According to PET-OMAD-S (machine-learned potential), Hf2Ti3N5 (Immm) (+3% biaxial strain in the (010) plane) has a volume of 10.7 Å³/atom.
According to DFT-r2SCAN, Pb2SnTiO6 (P4mm) (+1% biaxial strain in the (001) plane) has an energy relative to the unstrained cell of 1.929 meV/atom and a mean in-plane stress, positive in tension of 2.383 GPa.
According to WC, PrAs (Fm-3m) has a magnetic moment of 0.98 μB/atom.
At the PBE+D3(BJ) level, W3MoS8 (P-6m2, No. 187) (+2.4% biaxial (0001) strain at constant perpendicular cell length) shows an electron effective mass of 0.62 m_e.
According to PET-MAD-S 1.6+D3(BJ) (machine-learned potential), K2NaGaAs2 (Ibam, No. 72) has a lowest optical phonon at the zone centre (negative if imaginary) of 79.26 cm⁻¹.
According to Stillinger-Weber (force field), Hg5S4Se (R3m) has a volume of 25.7 Å³/atom.
According to DFT-PBEsol, LaYPt4Si4 (Cmmm, No. 65) (uniaxial strain ∥ [100]: -0.5%) has a density of states within about 0.2 eV of the Fermi level of 0.364 states/eV per atom, an energy relative to the unstrained cell of 0.136 meV/atom and a uniaxial stress, positive in tension of -0.347 GPa.
According to DFT-PBEsol, InGa6Sb7 (Imm2) (+0.75% uniaxial strain along [010]) has an energy relative to the unstrained cell of 0.362 meV/atom and a uniaxial stress, positive in tension of 0.575 GPa.
According to DFT-r2SCAN, Cu2SiP2 (Pmmm, No. 47) (5 GPa) has a calculated band gap of 0.00 eV.
According to DFT-PBEsol, CdZnSn2O6 (R3, No. 146) (remark: doubtful) has a static dielectric constant of 13.7.
At the DFT-PBE level, Cd2HgS3 (Imm2, No. 44) ((001) plane strained biaxially by -2.25%) shows an energy relative to the unstrained cell of 3.719 meV/atom and a mean in-plane stress, positive in tension of -0.997 GPa.
At the CHGNet 0.3.0 (machine-learned potential) level, RuNi3 (Pmmn, No. 59) shows a volume of 11.5 Å³/atom.
At the DFT-PBE level, AuGaPAs (Pm) shows a mean distance from the Au site to its 4 nearest neighbours of 2.492 Å.
At the SevenNet-l3i5 (machine-learned potential) level, silver metagermanate (Cmc21, No. 36) shows a shear modulus (Hill average) of 17.00 GPa and a Young's modulus (Hill average) of 46.31 GPa.
According to DFT-PBEsol, MgCu2SnS4 (I-4) (-0.75% uniaxial strain along [001]) has a hole mass (harmonic mean over directions) of 0.244 m_e, an energy relative to the unstrained cell of 0.170 meV/atom and a uniaxial stress, positive in tension of -0.319 GPa.
According to r2SCAN+rVV10, HfZrMoN3 (P3m1, No. 156) has a density of states within about 0.4 eV of the Fermi level of 0.403 states/eV per atom.
According to DFT-r2SCAN, ScIn2AlO6 (R3, No. 146) has a calculated band gap of 3.39 eV.
When NiAl (Pm-3m) is measured, the volume is 11.96 Å³/atom (diffraction). According to DFT-PBE, CsCl-type nickel monoaluminide has a volume of 12.1 Å³/atom.
At the PW91 level, fluorite-type NbH2 (Fm-3m) shows an elastic constant C44 of 81.41 GPa, a Poisson's ratio (Hill average) of 0.312, a longitudinal speed of sound in a polycrystal of 6.465 km/s, a transverse speed of sound in a polycrystal of 3.379 km/s and an elastic Debye temperature of 564.9 K.
At the DFT-PBEsol level, Ti3InN4 (Pm-3m) shows a lowest optical phonon at the zone centre (negative if imaginary) of 136.2 cm⁻¹.
At the DFT (LDA) level, LaCr2B6 (Immm, No. 71) (lattice fixed to that of ThCr2B6) shows a density of states within about 0.2 eV of the Fermi level of 0.455 states/eV per atom.
According to DFT-PBE, Sc2CaSnO6 (R3) has a lattice constant a of 5.499 Å, a lattice constant c of 14.68 Å, a density of 4.466 g/cm³ and a mean distance to the nearest neighbour of 2.095 Å.
According to DFT-PBE, GaBP2 (P-4m2) (remark: without LO-TO splitting) has a highest zone-center phonon of 685 cm-1.
According to DFT-r2SCAN, Sr2ZrHfS6 (P-3m1, No. 164) (4.5 GPa) has a calculated band gap of 0.00 eV.
According to DFT-PBE, Mg2AlTaO6 (P4/mmm, No. 123) has an electron effective mass of 0.33 m_e.
At the Tersoff (force field) level, SiGe7 (Amm2, No. 38) (uniaxial ε_[010] = +2%, ε⊥ = 0) shows a lowest optical phonon at the zone centre (negative if imaginary) of 109.5 cm⁻¹.
At the DFT-PBE level, Nd2Ni5Pb (Cmcm) shows a lattice constant a of 4.161 Å, a lattice constant b of 15.51 Å and a lattice constant c of 8.957 Å.
According to DFT-r2SCAN, Ge2BiSbTe5 (P1, No. 1) (P1-ordered, unlike-pair fraction 56%) (remark: doubtful: it includes the strain energy of another functional's geometry) has a formation energy of -0.07 eV/atom.
At the DFT-PBEsol level, Zn2SeTe (R3m, No. 160) shows an elastic constant C33 of 104.5 GPa, an elastic constant C44 of 22.69 GPa, a Poisson's ratio (Hill average) of 0.302, a longitudinal speed of sound in a polycrystal of 4.042 km/s, a transverse speed of sound in a polycrystal of 2.153 km/s and an elastic Debye temperature of 244.5 K.
At the CHGNet 0.3.0+D3(BJ) (machine-learned potential) level, In3AlAs4 (R3m, No. 160) (+1.5% biaxial (0001) strain at constant perpendicular cell length) shows an energy relative to the unstrained cell of 3.553 meV/atom and a mean in-plane stress, positive in tension of 1.377 GPa.
When unstrained Nb5Si3 (I4/mcm) is measured, the volume is 15.91 Å³/atom (diffraction). According to DFT-PBE, gamma-pentaniobium trisilicide ((11-20) plane strained biaxially by -3%) has a volume of 15.8 Å³/atom.
At the DFT-r2SCAN level, fluorite-type cobalt disilicide ((110) plane strained biaxially by +1.6%) shows a lowest optical phonon at the zone centre (negative if imaginary) of 321.5 cm⁻¹.